When the (11-20) surface of Cd2SSe (P3m1) (4.3 Å film) is calculated with HSE06@PBE, the calculated energy band gap is 3.08 eV.

When MoSe3 (P4/ncc) is calculated with r²SCAN+rVV10, the calculated energy band gap is 0.35 eV.

When the (100) face of CaBGeP (P4/nmm) (4.0 Å film) is calculated with GGA-PBEsol, the calculated energy band gap is 0.00 eV.

We ran GGA-PBE on the (001) face of MgZr2O5 (Cmcm) (10.4 Å film) and found that its calculated energy band gap is 3.87 eV.

When NiCo2Si6 (Immm) is calculated with r²SCAN+rVV10, the calculated energy band gap is 0.00 eV.

We ran DFT-LDA on the (11-20) face of ScAlN2 (P-6m2) (7.0 Å film) and found that its calculated energy band gap is 1.10 eV.

We ran PBE+D3 on the (100) surface of Ga4AlPAs4 (I-4m2) (6.0 Å film) and found that its calculated energy band gap is 0.33 eV.

When the (110) face of HfSnS4 (I41/a) (6.6 Å film) is calculated with PBE0@PBE, the calculated energy band gap is 1.48 eV.

We ran DFT-LDA on the (110) face of fcc Ni (14.7 Å film) and found that its calculated energy band gap is 0.00 eV. Experiment gives bulk Ni (Fm-3m) a band gap of 0 eV (a metal, no gap).

When a freestanding sheet of Sn2SSe (Pmc21) (1 layer) is calculated with HSE06@PBE, the calculated energy band gap is 1.65 eV.

We ran MS2 on a freestanding sheet of MoSSe (P-3m1) (2 layers) and found that its calculated energy band gap is 1.03 eV. When MoSSe (Janus 1H monolayer, P3m1) is measured, the optical gap is 1.75 eV (monolayer, 77 K, photoluminescence).

When TaNbW2Se8 (Pmm2) is calculated with r²SCAN+rVV10, the calculated energy band gap is 0.00 eV.

We ran r2SCAN meta-GGA on a freestanding sheet of B4N3P (R-3m) (5 layers) and found that its calculated energy band gap is 3.02 eV.

When Si7Ge4Sn3 (Cm) is calculated with HSEsol, the calculated energy band gap is 0.78 eV.

When a freestanding sheet of B3P2N (Cmcm) (1 layer) is calculated with DFT-LDA, the calculated energy band gap is 0.76 eV.

When the (010) face of Ir3Pt (Pmmn) (3.8 Å film) is calculated with GGA-PBEsol, the calculated energy band gap is 0.00 eV.

We ran RPBE on a freestanding sheet of Si2AsP and found that its calculated energy band gap is 1.82 eV.

We ran GGA-PBE on the (100) face of FeB-type HfSi (3.4 Å film) and found that its calculated energy band gap is 0.00 eV.

When Nb3N5 (Cmcm) is calculated with PBE0@PBE, the calculated energy band gap is 2.62 eV.

We ran DFT-LDA on the (10-10) face of GaSe (P63/mmc) (6.5 Å film) and found that its calculated energy band gap is 0.00 eV. In the lab, bulk GaSe (layered) shows a band gap of 2.05 eV.

When a sheet of Ge2SSe (P21/m) (3 layers) is calculated with HSE06@PBE, the calculated energy band gap is 1.56 eV. Experimentally, bulk Ge2SSe (alloy, Pnma) has a band gap of 1.38 eV (polarised absorption and photoreflectance).

When a (0001)-oriented film of ScHf3 (about 10 Å thick) is calculated with GGA-PBE, the calculated energy band gap is 0.00 eV.

We ran PBE0@PBE on the (10-10) face of 4H-SiC (8.0 Å film, hydrogen-capped) and found that its calculated energy band gap is 4.42 eV. When bulk SiC (4H, P63mc) is measured, the band gap is 3.26 eV (indirect).

We ran GGA-PBE on Li2TaNbO6 (Amm2) and found that its calculated energy band gap is 3.33 eV.

When the (001) surface of SrSi2 (P4332) (4.9 Å film) is calculated with SCAN, the calculated energy band gap is 0.00 eV. Measurements on bulk SrSi2 (SrSi2 type, P4332) find a band gap of 0.04 eV (thermal gap from carrier density at 180-300 K, Hall carrier density).

When BaSrZr2O6 (Cmcm) is calculated with rSCAN, the calculated energy band gap is 3.98 eV.

We ran GGA-PBE on a (0001) film of Tc (about 9 Å thick, with Re for the outermost Tc) and found that its calculated energy band gap is 0.00 eV.

When the (111) face of L12 Fe3Pd (Pm-3m) (4.2 Å film) is calculated with r²SCAN+rVV10, the calculated energy band gap is 0.00 eV.

When the (010) face of LiGaS2 (Pna21) (11.8 Å film) is calculated with DFT-LDA, the calculated energy band gap is 2.78 eV. In experiments on bulk LiGaS2 (Pna21), the band gap is 4.15 eV.

We ran GGA-PBEsol on the (001) surface of γ-SnF2 (P41212) (6.2 Å film) and found that its calculated energy band gap is 2.86 eV.

We ran rev-vdW-DF2 on a sheet of α-GeSe (Pnma) (2 layers) and found that its calculated energy band gap is 0.99 eV. Measurements on GeSe (Pnma) find a band gap of 1.26 eV (nanostructure, 4 layers, diffuse reflectance).

When InGa2N3 (Cmc21) is calculated with PBE0@PBE, the calculated energy band gap is 2.79 eV.